Calculated properties

According to GGA-PBEsol, Hg2STe (space group P-4m2) (+0.5% biaxial strain in the (001) plane) has a mean atomic volume of 29.8 A^3/atom.
According to PET-OMat-S (machine-learned potential), Cu2CdSnO4 (space group P-3m1) (+3.6% biaxial strain in the (0001) plane) has an energy difference ΔE with respect to the unstrained lattice of 14.09 meV per atom and a mean biaxial stress (tension positive) of 3.985 GPa.
According to HSE, TiGeSiO6 (space group P2) has a calculated E_g of 6.05 eV.
At the HSE06@PBE level, CdHg2Te3 (space group C2) (+1.5% uniaxial deformation along [100], cell otherwise fixed) shows a calculated direct band gap of 0.991 eV.
At the LDA level, ZrVS4 (space group P-3m1) shows a total magnetic moment per atom of 0.17 μB per atom.
According to LDA, ordered Na0.5Li0.5GaSe2 (space group C2221) (+1% [010] uniaxial strain) has a calculated direct band gap of 1.758 eV.
According to HSE06@PBE, Br2K2Na2O (space group I4/mmm) has a calculated direct band gap of 2.680 eV.
According to GGA-PBEsol, Bi2O6PbSn (space group P4/mmm) has a mean atomic volume of 16.0 A^3/atom.
According to GGA-PBEsol, W3TaSi8 (space group P2/m) has a calculated E_g of 0.00 eV.
According to GFN1-xTB (tight binding), Si2CN4 (space group Aea2) (-2.4% biaxial strain in the (001) plane) has a mean atomic volume of 13.9 A^3/atom.
At the SevenNet-0 (machine-learned potential) level, Ge2Pt6Si (space group P-62m) (-1% [1-100] uniaxial strain) shows an energy difference ΔE with respect to the unstrained lattice of -13.26 meV per atom and a σ_uniaxial (tensile > 0) of 2.964 GPa.
At the GGA-PBE level, AuCdSb (space group F-43m) shows a density of states within about 0.2 eV of the Fermi energy of 0.304 states/eV per atom and an average Fermi velocity of 8.905 10⁵ m/s.
At the WC level, Pt3Au (space group Pm-3m) shows a density of states within about 0.2 eV of the Fermi energy of 1.026 states/eV per atom and an average Fermi velocity of 4.095 10⁵ m/s.
According to PBE+D3(BJ), Mo3S8Ta (space group P-6m2) has an E_form of -1.05 eV atom⁻¹.
At the GGA-PBE level, willemite-II N4Si3 (under biaxial strain of +2% in the (001) plane) (remark: without LO-TO splitting) shows a top zone-centre optical mode of 885 cm-1. When unstrained N4Si3 (P63/m) is measured, the highest zone-centre phonon is 1047 cm⁻¹ (Raman).
At the PET-MAD-S 1.6 (machine-learned potential) level, ordered Ga1.5Al1.5N2As (space group Pmm2) (+2% uniaxial deformation along [010], cell otherwise fixed) shows an energy difference ΔE with respect to the unstrained lattice of 3.649 meV per atom and a σ_uniaxial (tensile > 0) of 4.125 GPa.
At the LDA level, AuPdSn8 (space group C222) (+1.5% [010] uniaxial strain) shows a d_max from Pd to its first coordination shell of 2.771 Å and a mean transverse strain ε_trans of -0.506 %.
At the GGA-PBE level, ordered Hf0.5Zr0.5Se2 (space group Pmmn) shows a mean atomic volume of 24.1 A^3/atom.
According to rev-vdW-DF2, GeIn2SnTe5 (space group R3m) has a calculated E_g of 0.00 eV.
According to PET-OMat-S (machine-learned potential), ordered CeCl1.5Br1.5 (space group Pm) has a G_VRH of 13.70 GPa and a VRH-averaged elastic modulus E of 35.06 GPa.
According to GGA-PBEsol, VSn2 (space group Fddd) (-0.8% uniaxial strain along [010]) has a calculated E_g of 0.00 eV.
According to PET-OMAD-S (machine-learned potential), Ba3In2O5Cl2 (space group I4/mmm) has an elastic tensor component C44 of 24.03 GPa, a Poisson's ratio (Voigt–Reuss–Hill average) of 0.304, a longitudinal acoustic velocity (polycrystalline average) of 4.376 km s⁻¹, a transverse sound velocity v_t of the polycrystalline aggregate of 2.321 km s⁻¹ and an elastic-constant Debye temperature T_D of 291.4 K.
At the MACE-MPA-0+D3(BJ) (machine-learned potential) level, trigonal Te (space group P3121) (remark: doubtful: it relaxed to a cell whose proportions differ from the given one's by over 8%) shows a mean atomic volume of 30.8 A^3/atom. Experiment gives it a volume of 33.99 Å³/atom (diffraction).
According to PET-OMAD-S (machine-learned potential), GaBAsSb (space group P3m1) has a lowest zone-centre optic mode frequency (negative when imaginary) of 29.28 cm-1.